Computed values

Task: estimate the DFT-HSE06 result for monoclinic Cd(OH)2.
Answer: calculated direct gap Eg^dir 3.55 eV

Q: What does DFT-HSE06 give for AuPS4 (C2/c)?
A: The calculated direct gap Eg^dir is 2.48 eV.

Q: What does r2SCAN+rVV10 give for Rb2NaTaS4 (I-42m)?
A: The calculated direct gap Eg^dir is 2.78 eV.

Task: estimate the DFT-PBE result for Ag2SiSe3 (Cmc2_1).
Answer: calculated direct gap Eg^dir 0.66 eV

Task: estimate the HSEsol result for MgZn2P2 (F-43m).
Answer: calculated direct gap Eg^dir 0.98 eV and D_calc 3.77 g/cc

Q: What does DFT-HSE06 give for AgP3 (I-42d)?
A: The calculated direct gap Eg^dir is 1.19 eV.

Task: estimate the DFT-HSE06 result for LiAuCl2 (Ibam).
Answer: calculated direct gap Eg^dir 3.48 eV

Task: estimate the DFT-HSE06 result for PtSeS (P3m1).
Answer: calculated direct gap Eg^dir 1.17 eV and calculated band gap with SOC 0.59 eV

Q: What does DFT-HSE06 give for K4MgZnSn2 (C2/m)?
A: The calculated direct gap Eg^dir is 0.89 eV.

Task: estimate the DFT-HSE06 result for CrGeO4 (I41/a).
Answer: calculated direct gap Eg^dir 1.68 eV and D_calc 5.63 g/cc

Task: estimate the r2SCAN0 result for Rb3YCl6 (R-3).
Answer: calculated direct gap Eg^dir 7.67 eV and D_calc 2.62 g/cc

Task: estimate the DFT-HSE06 result for MgInF3 (Pm-3m).
Answer: calculated direct gap Eg^dir 4.10 eV, D_calc 4.72 g/cc and formation energy ΔEcp relative to the most competing phases 118 meV/atom

Task: estimate the DFT-HSE06 result for alpha-MnS.
Answer: calculated direct gap Eg^dir 3.46 eV

Q: What does DFT-HSE06 give for C3N3Cl3 (C2/c)?
A: The calculated direct gap Eg^dir is 5.41 eV.

When Zn3As2 (I41/acd) is measured, the band gap is 1.0 eV. When Zn3As2 (phase not stated) is measured, the density is 5.53 g/cm³ (300 K).
Task: estimate the DFT-HSE06 result for Zn3As2 (Aea2).
Answer: calculated direct gap Eg^dir 0.52 eV, D_calc 5.55 g/cc and formation energy ΔEcp relative to the most competing phases 37 meV/atom

Q: What does DFT-HSE06 give for K2S3O10 (C2)?
A: The calculated direct gap Eg^dir is 6.90 eV.

Task: estimate the HSEsol result for Cu3PS4 (P-43m).
Answer: calculated direct gap Eg^dir 1.49 eV, D_calc 4.29 g/cc and formation energy ΔEcp relative to the most competing phases 46 meV/atom

Q: What does DFT-HSE06 give for CsAgSiCl6 (P2_1)?
A: The calculated direct gap Eg^dir is 4.16 eV.

Q: What does DFT-r2SCAN give for Zr2O3Se (P21/m)?
A: The calculated direct gap Eg^dir is 1.74 eV.

Task: estimate the optB86b-vdW result for LuCl2F (Immm).
Answer: calculated direct gap Eg^dir 4.69 eV

Q: What does DFT-HSE06 give for KBePO4 (P31c)?
A: The calculated direct gap Eg^dir is 7.38 eV.

Q: What does DFT-HSE06 give for Lu(OH)3 (P1)?
A: The calculated direct gap Eg^dir is 6.55 eV.

Task: estimate the DFT-HSE06 result for RbBiSe2 (R-3m).
Answer: calculated direct gap Eg^dir 2.11 eV

Task: estimate the DFT-r2SCAN result for Cs3NbO2(O2)2 (P-42m).
Answer: calculated direct gap Eg^dir 3.29 eV

Q: What does DFT-HSE06 give for RbVF6 (F-43m)?
A: The calculated direct gap Eg^dir is 5.23 eV.

Q: What does DFT-HSE06 give for BaBO2Cl (P2_1)?
A: The calculated direct gap Eg^dir is 7.09 eV.

Q: What does DFT-HSE06 give for CsLuHf2O6 (Immm)?
A: The calculated direct gap Eg^dir is 6.16 eV.

Experiment gives InN (F-43m) a band gap of 0.61 eV (zincblende, direct).
Q: What does DFT-HSE06 give for cubic InN?
A: The calculated direct gap Eg^dir is 0.50 eV.

Task: estimate the r2SCANh result for Sr3VHO4 (Pmmm).
Answer: calculated direct gap Eg^dir 2.48 eV and D_calc 5.02 g/cc

Task: estimate the DFT-HSE06 result for Cs2SiF6 (Fm-3m).
Answer: calculated direct gap Eg^dir 9.55 eV

Task: estimate the DFT-HSE06 result for Na3BSe3 (P6_3/m).
Answer: calculated direct gap Eg^dir 3.43 eV

Task: estimate the DFT-HSE06 result for GaAlTe3 (Cc).
Answer: calculated direct gap Eg^dir 1.78 eV